DFT results

As measured, BaMoO4 (I41/a) has a = 5.56, c = 12.76 Å (scheelite). Within HSE06 hybrid DFT, tetragonal barium molybdate is found to have a unit cell dimension a of 5.622 Å and a length of lattice vector c of 12.797 Å.

Experiment gives BP (F-43m) a band gap of 2.0 eV (300 K). zinc-blende boron phosphide (space group F-43m) was studied in HSE06 hybrid DFT, where its calculated band gap equals 1.96 eV.

Experimentally, La2Zr2O7 (Fd-3m) has a = 10.795 Å (powder XRD at ambient conditions). lanthanum zirconate (space group Fd-3m) was studied in r2SCAN+rVV10, where its unit cell dimension a equals 10.786 Å.

Experimentally, TiC (Fm-3m) has a volume of 10.13 Å³/atom (diffraction). Within vdW-DF3-opt2, rock-salt titanium carbide (space group Fm-3m) is found to have a volume per atom of 10.0 Å³ per atom.